DFT results

LaOSe in P21/c; HSE; calculated band gap 1.58 eV
SiSe in No. 36; HSE; calculated band gap 1.76 eV
Al2O3 in No. 14; HSE; calculated band gap 6.35 eV [lab value: Al2O3 (hR10, R-3c): band gap 8.7 eV (ceramic, >99% purity)]
Lu3Au3Sb4 in No. 160; HSE; calculated band gap 0.00 eV
Ga2S3 in No. 44; HSE; calculated band gap 2.56 eV [lab value: Ga2S3 (α): band gap 3.42 eV (77 K, transmission and reflectivity)]
MgPdSe in No. 216; HSE; calculated band gap 0.00 eV
Ga16BiAs15 in No. 115; r2SCANh; calculated band gap 1.11 eV
chalcopyrite CdSiAs2; G0W0 with spin-orbit coupling; calculated band gap 1.53 eV [lab value: band gap 1.6 eV]
anatase-type ZrO2; r²SCAN; calculated band gap 4.49 eV [lab value: ZrO2 (phase not stated): band gap 5.8 eV]
Sn5B2O13 in No. 3; HSE; calculated band gap 3.14 eV
BaNd2Sc2O7 in No. 136; HSE (remark: 4f levels left out); calculated band gap 5.16 eV
V16Mo16O87Se in Cm; HSE; calculated band gap 1.31 eV
Bi6CuZr6S19Cl5 in Pmn21; HSE; calculated band gap 2.02 eV
Zr3Sn7O20 in No. 10; HSE; calculated band gap 3.31 eV
Zn2(NH2)F3 in No. 63; HSE; calculated band gap 5.04 eV
LiSr2Zn2GaN4 in No. 4; r²SCAN; calculated band gap 1.38 eV
CuInZrS3 in No. 62; HSE; calculated band gap 1.11 eV
Rb3Ba10Cu2Nb15O50 in Pm; HSE; calculated band gap 1.50 eV
Mg2TlSn2As5 in No. 20; HSE; calculated band gap 0.89 eV
LiSrYMg3N4 in Pc; PBE0; calculated band gap 3.83 eV
Li2Mg2W2O9 in No. 158; r²SCAN; calculated band gap 3.90 eV
4H-InN in P63mc; HSE; calculated band gap 0.60 eV [lab value: InN (phase not stated): band gap 0.7 eV (approximate, revised value)]
CaCdW2O8 in No. 82; HSE; calculated band gap 4.69 eV
K3SiH3S2 in No. 108; HSEsol; calculated band gap 4.34 eV